Computed values

At the DFT (r2SCAN) level, InLi$_3$Se$_4$SiTe (#4) shows a bulk modulus B of 29 GPa.

At the DFT (r2SCAN) level, molybdenum (Mo) shows a bulk modulus B of 274 GPa. As measured, it has a bulk modulus of 273 GPa (bcc, powder, 300 K, synchrotron XRD in diamond anvil cell).

At the r²SCAN+rVV10 level, AlLi$_3$P$_2$ (#64) shows a bulk modulus B of 53 GPa.

At the DFT (r2SCAN) level, Co$_3$Ni$_2$Pt$_4$ (#12) shows a bulk modulus B of 224 GPa.

According to DFT (r2SCAN), N$_3$Pa$_2$Zr (#194) has a bulk modulus B of 231 GPa.

According to DFT (r2SCAN), Na8Ba3SrMg4(PO4)8 (P-1) has a bulk modulus B of 89 GPa.

At the DFT (r2SCAN) level, Hf$_5$O$_9$S (#14) shows a bulk modulus B of 186 GPa.

At the r²SCAN+D4 level, AlClTe3Ti (P-3m1, no. 164) shows a bulk modulus B of 21 GPa.

At the DFT (r2SCAN) level, MgN$_3$Ti$_2$ (#12) shows a bulk modulus B of 246 GPa.

According to DFT (r2SCAN), CFe$_3$Pt (#221) has a bulk modulus B of 210 GPa.

At the DFT (r2SCAN) level, BaY3Si4 (Pmmn) shows a bulk modulus B of 42 GPa.

According to DFT (r2SCAN), Sc4HfSiO4(AsO4)4 (Imma) has a bulk modulus B of 175 GPa.

At the DFT (PBEsol) level, Hf6Sn2C (Fm-3m) shows a bulk modulus B of 138 GPa.

At the DFT (r2SCAN) level, AsGeMo$_3$W$_{25}$ (#99) shows a bulk modulus B of 289 GPa.

At the DFT (r2SCAN) level, Nb2Fe2CoSi (Cmcm) shows a bulk modulus B of 188 GPa.

At the r²SCAN+U level, K$_2$MoO$_9$Si$_3$ (#2) shows a bulk modulus B of 76 GPa.